First-principles data

Compound  Symmetry  Functional  Mean atomic volume [A^3/atom]  measured
SnAu<sub>2</sub>Mg  P4/mmm  r2SCAN meta-GGA  19.5  -
SrLuReH6  F-43m  r2SCAN meta-GGA  10.7  -
TaInOBr<sub>4</sub>  C2  r2SCAN+rVV10  26.6  -
ZnZr<sub>3</sub>  P4/mmm  DFT (PBEsol)  20.2  -
CuRbS  Cmcm  r2SCAN+rVV10  32.0  -
Al<sub>11</sub>Tc<sub>2</sub>W<sub>2</sub>  P-1  r2SCAN meta-GGA  15.3  -
Cs2CaSnO4  P21/m  r2SCAN meta-GGA  21.4  -
spinel In<sub>2</sub>HgS<sub>4</sub>  -  r2SCAN+rVV10  23.1  volume 22.57 Å³/atom (diffraction)
AuNaTe  Cmcm  r2SCAN meta-GGA  29.6  AuNaTe (P63/mmc): volume 25.54 Å³/atom (diffraction)
GaZr<sub>2</sub>  P6<sub>3</sub>/mmc  r2SCAN meta-GGA  19.9  GaZr2 (I4/mcm): volume 20.39 Å³/atom (diffraction)
ZnAuK  P4/nmm  r2SCAN meta-GGA  26.6  -
NaBr2(ClO2)  C2  r2SCAN meta-GGA  26.6  -
UCuLi<sub>3</sub>O<sub>5</sub>  Cm  r2SCAN meta-GGA  10.2  -
Tl<sub>3</sub>Sb  Fm-3m  r2SCAN meta-GGA  30.7  -
Tl4BS3I  Cm  r2SCAN meta-GGA  30.8  -
FeMgCaH<sub>6</sub>  F-43m  DFT (PBE)  8.4  -
LiBa2Ge3  P6/mmm  r2SCAN meta-GGA  28.0  -
ZrSe<sub>2</sub>S  P2<sub>1</sub>/m  HSE06+D3  21.3  -
PdScH  P4/mmm  r2SCAN meta-GGA  12.8  -
Cu<sub>3</sub>CsS<sub>3</sub>  P-62m  DFT (PBE)  33.0  -
VBeCsO<sub>4</sub>  F-43m  r2SCAN+rVV10  16.3  -
NdSBr  P2<sub>1</sub>/c  r2SCAN+D4  28.3  volume 27.81 Å³/atom (diffraction)
MgLi<sub>2</sub>H<sub>4</sub>  Imma  r2SCAN+rVV10  9.7  -
SrZr<sub>4</sub>As<sub>6</sub>O<sub>24</sub>  R-3  r2SCAN meta-GGA  16.0  -
TiO  Pm-3m  r2SCAN meta-GGA  11.1  TiO (Fm-3m): volume 9.11 Å³/atom (diffraction)
LiBF<sub>4</sub>  I-4  r2SCAN+rVV10  13.2  LiBF4 (P3121): volume 12.67 Å³/atom (200 K, diffraction)
NO<sub>2</sub>PF<sub>6</sub>  Cmmm  optB86b-vdW  11.9  -
BaH<sub>2</sub>S<sub>2</sub>  R-3m  r2SCAN meta-GGA  22.0  -
TiIn12N2  P-3m1  r2SCAN+rVV10  22.1  -
GaMg<sub>3</sub>N  Pm-3m  r2SCAN meta-GGA  15.5  -
LaMg2Pd  Cmcm  r2SCAN meta-GGA  23.8  -
Ni<sub>2</sub>Mg<sub>2</sub>H<sub>3</sub>  R-3m  r2SCAN meta-GGA  9.0  -